DFT results

## Fe3Mn5C4 [Amm2]
DFT-r2SCAN results
K0: 107 GPa

## trigonal Mg3As2
r²SCAN+rVV10 results
magnetic moment per atom: 0.0 μB per atom

## cation-ordered orthorhombic TiZnN2
DFT-r2SCAN results
theoretical density: 4.90 g/cc
E_compound − E_competing phases: -57 meV atom⁻¹
atomization energy per atom: 5.00 eV atom⁻¹

## InZnPTe [P3m1]
r²SCAN+rVV10 results
K0: 60 GPa

## TaBO4 [I41/amd]
DFT-r2SCAN results
orientationally averaged coefficient of linear thermal expansion αL at 300 K from fully quasiharmonic r²SCAN calculations: 3.1 ppm/K
absolute ratio of negative- to positive-Grüneisen mode contributions to thermal expansion at 300 K, calculated with r²SCAN: 2 %

## SbO2 [P-1]
DFT-r2SCAN results
heat of formation: -1.4 eV atom⁻¹
lab value: Sb2O4 (phase not stated): formation enthalpy -895.81 kJ/mol, or -1.5474 eV/atom (298 K)

## FeMnB [Cmcm]
DFT-r2SCAN results
G: 139 GPa
modulus of elasticity: 330 GPa

## Ti8Si [P-3m1]
DFT-r2SCAN results
heat of formation: -0.2 eV atom⁻¹

## Bi3In3Na2 [P3m1]
DFT-r2SCAN results
heat of formation: -0.2 eV atom⁻¹

## BaCaSi [Pnma]
LAK results
atomic volume: 33 A^3/atom

## C5H4(100) surface [P2_1/m]
r²SCAN+rVV10 results
γ_surf: 0.2 J/m²

## SnIn2O2 [Pbcm]
r²SCAN+rVV10 results
magnetic moment per atom: 0.0 μB per atom

## BeHgTe2 [Pna2_1]
DFT-HSE06 results
calculated bandgap energy: 1.9 eV

## CrB2 [R-3m]
DFT-r2SCAN results
K0: 237 GPa
lab value: CrB2 (P6/mmm): bulk modulus 240.2 GPa (single crystal, 300 K, rectangular parallelepiped resonance)

## MoMgO4 [P-42_1m], NM calculation
r²SCAN+U results
heat of formation: -2.3 eV atom⁻¹
lab value: MoMgO4 (C2/m): formation enthalpy -329.9 kcal/mol (298 K)

## TiScSi [I4/mmm]
DFT-r2SCAN results
atomic volume: 18 A^3/atom